With AM05, we obtain for rutile ruthenium oxide a mean atomic volume of 10.3 Å³ per atom. In experiments on RuO2 (P42/mnm), the volume is 10.45 Å³/atom (diffraction).